Calculated properties

orthorhombic germanium(II) selenide | B3LYP (remark: it relaxed far from the starting structure) | cell length a: 12.608 Å | lattice constant b: 3.839 Å | lattice constant c: 5.010 Å [observed: a = 10.818, b = 3.833, c = 4.388 Å (powder XRD, on the paper's own axes)]
chalcopyrite CuSe2Tl | rev-vdW-DF2 | atomic volume: 26.1 Å³ per atom [observed: volume = 24.81 Å³/atom (diffraction)]
CsCl-type CoTi | r²SCAN, at 300 K with vibrations | atomic volume: 13.4 Å³ per atom
manganese(II) niobate [Pbcn] | DFT (PBEsol) | calculated energy gap: 1.26 eV
chalcopyrite CuGaS2 [I-42d] | revPBE | C33: 99.0 GPa | C44: 47.8 GPa | C66: 48.1 GPa
Ba2ClCsS4Sn [P2_1/c] | optB88-vdW | cell length a: 10.016 Å | lattice constant b: 8.876 Å | lattice constant c: 12.566 Å | ∠(a, c): 90.81 degrees
GGG [Ia-3d] | revPBE+D3 | compression modulus: 156 GPa [observed: bulk modulus = 171.9 GPa (garnet, single crystal, 298 K, Hill average of single-crystal constants, adiabatic, ultrasonic pulse)]
alunite (Al3H6KO14S2) | RPBE | ΔEf: -1.66 eV/atom [observed: formation enthalpy = -5169.8 kJ/mol, or -2.0608 eV/atom (alunite, 298 K, synthetic, almost stoichiometric)]
monazite europium orthophosphate | r²SCAN0 | net magnetization: 1.00 Bohr magnetons per atom
zinc-blende GaP [F-43m] | revPBE+D3 | static relative permittivity: 12.0 [observed: static permittivity = 11.1 (zincblende, 300 K)]
zircon-type ytterbium vanadate | DFT (PBE) | cell length a: 7.144 Å | lattice constant c: 6.290 Å [observed: a = 7.02, c = 6.23 Å (ZrSiO4 type)]
type-I clathrate Ba4Cu3Ge20 | DFT (PBEsol) | ΔEf: -0.32 eV/atom
manganese thiophosphate [C2/m] | r²SCAN0 | ΔEf: -0.80 eV/atom
MoPt2-type Pt2V | revTPSS | local spin moment on V: 0.00 μB
columbium | LAK | atomic volume: 19.0 Å³ per atom [observed: volume = 18.56 Å³/atom (diffraction)]
CaZn2 [Imma] | DFT-LDA | rigidity modulus μ of the isotropic aggregate: 28.1 GPa | E (polycrystalline average): 72.7 GPa | Poisson's ratio (polycrystalline average): 0.293 | C11: 130 GPa | C12: 19.1 GPa | C13: 42.3 GPa